DFT results

formula; symmetry; case; method; remark; result; measured
AuAgTe4; P2/c; -; PBE+D3(BJ); -; mean atomic volume 27.6 A^3/atom; volume 27.81 Å³/atom (diffraction)
GaSc2N3; P-3m1; -; GW (G0W0 from LDA); -; calculated energy gap 1.95 eV; -
MgCdZnTe3; P3m1; +1% biaxial strain in the (0001) plane; PBE; -; frequency of the lowest Γ-point optical mode (negative values denote imaginary frequencies) 29.34 1/cm; -
Ag3SiP7; P2_1/m; -; r²SCAN; doubtful; conduction-band effective mass 0.36 m_e; -
ordered YTa0.5Nb0.5O4; C2; -; PW91; -; reciprocal of the direction-averaged inverse hole effective mass 1.786 m_e; -
HfGe; F-43m; -; PBE; -; mean atomic volume 28.5 A^3/atom; -
hcp yttrium; P6_3/mmc; -; optB88-vdW; -; "average DOS within approximately ±0.2 eV of the Fermi level 1.975 states/eV per atom; average Fermi velocity 2.614 10⁵ m/s"; -
CrTaS4; Cmmm; +0.75% uniaxial strain along [010]; PBE; -; net magnetic moment μ 0.45 μB per atom; -
ordered In0.25Al0.75As; P-43m; uniaxially strained by +0.75% along [001]; B3LYP; -; calculated energy gap 2.37 eV; -
NaNiO2; P21/c; -; PBEsol; -; net magnetic moment μ 0.25 μB per atom; -
Al2In4N5Sb; Cm; -; PET-MAD-S 1.6 (machine-learned potential); without LO-TO splitting; highest-frequency Γ mode without LO–TO splitting 756 1/cm; -
CoNiTi2O6; R3; +1% uniaxial strain along [0001]; rigid-ion Morse (force field); -; mean atomic volume 10.6 A^3/atom; -
ordered Ba0.5Sr0.5O; R-3m; applied [0001]–[11-20] shear of +1.5%; rigid-ion Morse (force field); -; frequency of the lowest Γ-point optical mode (negative values denote imaginary frequencies) 102.1 1/cm; -
ScGe2SbTe5; P3m1; -3% biaxial strain in the (0001) plane, other dimensions held; rev-vdW-DF2; -; "strain energy per atom 18.49 meV/atom; mean biaxial stress (tension positive) -3.572 GPa"; -
In2Sc2YN5; R3m; uniaxially strained by -0.75% along [11-20]; PBEsol; -; "c lattice constant 39.48 Å; ρ_calc 6.459 g/cm³; average distance from each atom to its closest neighbor 2.281 Å; shortest Sc–X distance (X in the first shell) 2.243 Å; distance from Sc to its farthest first-shell neighbor 2.311 Å; mean ε_trans 0.184 %"; -
Nb2AsP; Imm2; -0.75% biaxial strain in the (001) plane; PBEsol; -; "average DOS within approximately ±0.2 eV of the Fermi level 0.178 states/eV per atom; strain energy per atom 2.183 meV/atom; mean biaxial stress (tension positive) -2.670 GPa"; -